DFT results

crystal  symmetry  case  theory  remark  result  experiment
CsIF  I4/mmm, no. 139  -  r²SCAN  -  directional harmonic mean hole mass ⟨1/m<sub>h</sub>*⟩⁻¹ 1.520 m_e; Voigt–Reuss–Hill shear modulus 6.94 GPa; Hill Young's modulus E<sub>H</sub> 18.58 GPa; stiffness matrix element C11 25.32 GPa; stiffness matrix element C12 10.29 GPa  -
K<sub>5</sub>CuO<sub>2</sub>Te  P4/mmm, no. 123  -  MACE-MPA-0 (machine-learned potential)  -  lowest ω<sub>opt</sub>(Γ) (< 0 if imaginary) 62.61 cm⁻¹  -
Hf2ReRh  P4/mmm  -  r²SCAN  doubtful  mean Fermi velocity ⟨v<sub>F</sub>⟩ 4.872 10⁵ m/s  -
BaMgGa<sub>4</sub>  P6/mmm, no. 191  -  PET-OMAD-S (machine-learned potential)  -  V/N 22 Å3/atom  -
Hf<sub>2</sub>Ti<sub>2</sub>Al<sub>3</sub>  P6/mmm, no. 191  uniaxially strained by -1.5% along [1-100]  SCAN+rVV10  -  average DOS within approximately ±0.2 eV of the Fermi level 0.479 states/eV per atom; strain energy 2.971 meV/atom; applied uniaxial stress (σ > 0 for tension) -3.688 GPa  -
Mo<sub>2</sub>W<sub>5</sub>  R-3m, no. 166  -  GGA-PBEsol  -  bulk modulus B 310 GPa  -
UCu<sub>2</sub>Si<sub>2</sub>  P4/nmm, no. 129  +1% equibiaxial strain in (100)  SevenNet-l3i5 (machine-learned potential)  -  V/N 16 Å3/atom  unstrained UCu2Si2 (I4/mmm): volume 15.75 Å³/atom (diffraction)
ScBiS<sub>2</sub>  C2/c, no. 15  -  r²SCAN  -  average DOS within approximately ±0.2 eV of the Fermi level 0.120 states/eV per atom  -
TiSiO<sub>4</sub>  Pmmm, no. 47  -2% equibiaxial strain in (001)  GGA-PBEsol  doubtful  average electronic part of the relative permittivity 5.760; zero-frequency electronic refractive index (directional average) 2.400  -
MgInH<sub>5</sub>  Immm, no. 71  -  SevenNet-l3i5 (machine-learned potential)  -  V/N 13 Å3/atom  -
epsilon-MoO<sub>3</sub>  -  uniaxially strained by -3% along [100]  HSE06  -  theoretical band gap E<sub>g</sub> 2.5 eV  unstrained MoO3 (α, Pnma): band gap 3.1 eV
PbZnSSe  Cm, no. 8  -  GGA-PBEsol  -  directional harmonic mean hole mass ⟨1/m<sub>h</sub>*⟩⁻¹ 0.335 m_e  -